DFT results

S8Sn2TiW (space group C2/m) / r2SCAN / mean atomic volume 22 Å³/atom
C6H4N2Se (space group P2_1/c), at 3 GPa / HSE06+D3(BJ) / calculated Eg (direct) 4.050 eV
Al5CuRh4 (space group P4/mmm), (001) in-plane biaxial strain of +1.2% / HSE06 (remark: doubtful) / DOS near EF (about ±0.2 eV) 0.160 states/eV per atom
C10H14FeN4O12 (space group P-1) / r²SCAN+rVV10 / calculated E_gap 0.4 eV
Co2Ga4Sc (space group R-3m) / MACE-MPA-0 (machine-learned potential) / mean atomic volume 15 Å³/atom
Ag5Se2Cl (space group C2/m) / GW (G0W0@HSE06) / calculated E_gap 2.1 eV
Cs2I6NaV (space group P-3m1), sheared by +1.5% between the [1-100] and [0001] axes / r2SCAN / mean nearest-neighbour distance 3.077 Å / d_min(Na–first shell) 3.098 Å / maximum distance from Na to its first-shell neighbors 3.109 Å
C10H6S2 (space group P-1), at 0.5 GPa / rVV10 / average electron effective mass 1.40 m_0
Al3As4In4Sb3 (space group R3m) / rMS-RPBEl / calculated E_gap 0.0 eV
Co3V2 (space group Cmcm) / PET-OMat-S (machine-learned potential) / incompressibility 195 GPa
CoIrTi4 (space group P4/mmm), sheared by +1.2% between the [100] and [001] axes / AM05+SOC / DOS near EF (about ±0.2 eV) 0.655 states/eV per atom
zincblende MnTe / PBEsol+SOC / DOS near EF (about ±0.2 eV) 0.618 states/eV per atom / maximum local spin moment 4.251 μ_B / magnitude of the largest atomic orbital magnetic moment 0.031 μ_B; vs experiment: MnTe (NiAs type, P63/mmc): ordered moment = 5 μB (for Mn)
Li2MgS4Ti (space group I-42m) / MACE-MPA-0 (machine-learned potential) / mean atomic volume 22 Å³/atom
Ag2GeHgSe2Te2 (space group P1), P1 site ordering, fraction of unlike pairs = 50% / PBEsol / density 6.487 g/cm^3 / mean nearest-neighbour distance 2.544 Å / lattice parameter along the a axis 7.376 Å / unit-cell parameter b 7.429 Å / c-axis length 8.851 Å
BCr (space group P6_3/mmc) / PBEsol / mean atomic volume 9 Å³/atom; vs experiment: BCr (Cmcm): volume = 8.55 Å³/atom (diffraction)
AuSnZn2 (space group P4/mmm) / LDA / single-crystal elastic constant C44 2.97 GPa